Computed values

ordered Sr₀.₂Ca₀.₈S (C2/m, no. 12) | r²SCAN | mean atomic volume: 24.0 Å³ per atom
CaMnSi₂O₆ (R3̄, no. 148), -3% uniaxial strain along [11-20] | LC-ωPBE | mean atomic volume: 12.6 Å³ per atom; vs expt.: unstrained CaMnSi2O6 (C2/c): volume = 11.65 Å³/atom (diffraction)
Mg3Cu6AlGa2 (C2/m) | PET-OMAD-S (machine-learned potential) | mean atomic volume: 13.8 Å³ per atom
MoPt2-type VPt₂ | mBEEF | mean atomic volume: 14.0 Å³ per atom; vs expt.: volume = 14.39 Å³/atom (diffraction)
alpha-Bi₂SeO₅ (Aem2, no. 39) | SevenNet-l3i5+D3(BJ) (machine-learned potential) | mean atomic volume: 16.0 Å³ per atom; vs expt.: volume = 15.91 Å³/atom (293 K, diffraction)
PbSi₃ (P3m1, no. 156) | PBEsol | mean atomic volume: 24.2 Å³ per atom
CaY2Au3 (P4/mmm) | LDA | mean atomic volume: 21.9 Å³ per atom
PbSb₂S₄ (R3̄m, no. 166) | rev-vdW-DF2 | mean atomic volume: 25.4 Å³ per atom
Ga₂Al₃As₄Sb (R3m, no. 160) | r²SCAN | mean atomic volume: 24.1 Å³ per atom
ordered AuBr₀.₅I₀.₅ (P4̄2₁m, no. 113), -1% uniaxial strain along [110] | PET-MAD-S 1.6+D3(BJ) (machine-learned potential) | mean atomic volume: 29.4 Å³ per atom
AgCu₅ (P4/mmm, no. 123) | PBEsol | mean atomic volume: 12.3 Å³ per atom
Sr₄O₂IBr₃ (Cm, no. 8) | r²SCAN | mean atomic volume: 28.7 Å³ per atom
ScSi₂NbO₈ (I4̄, no. 82) | PBEsol | mean atomic volume: 9.3 Å³ per atom
Al2NP (R3m), -3.6% biaxial strain in the (0001) plane | SCAN+rVV10 | mean atomic volume: 14.1 Å³ per atom
RuO2 (P42/mnm) | LDA | mean atomic volume: 10.1 Å³ per atom; vs expt.: volume = 10.45 Å³/atom (diffraction)
Ga3Al5P8 (R3m) | PET-OMAD-S (machine-learned potential) | mean atomic volume: 20.3 Å³ per atom
Mn₆SSe₂Te₃ (Pm, no. 6) | MACE-MPA-0 (machine-learned potential) (remark: not the ground state) | mean atomic volume: 28.9 Å³ per atom
Nb₃AsP₂ (P6̄m2, no. 187) | LDA | mean atomic volume: 15.8 Å³ per atom
ordered TiGe₀.₅Si₁.₅ (Cm, no. 8) | r²SCAN | mean atomic volume: 14.4 Å³ per atom
Ga5P2Sb3 (I-4m2) | PET-MAD-S 1.6 (machine-learned potential) | mean atomic volume: 25.2 Å³ per atom
BeHgCdSe₃ (Imm2, no. 44) | r²SCAN | mean atomic volume: 24.7 Å³ per atom
BaSr5SSe3Te2 (Cm), -2.4% uniaxial strain along [100] | r²SCAN | mean atomic volume: 33.0 Å³ per atom
ZnInNO (Pmc2₁, no. 26) | AM05 | mean atomic volume: 13.8 Å³ per atom
PbSn₃Te₃Se (Amm2, no. 38) | PBEsol | mean atomic volume: 30.4 Å³ per atom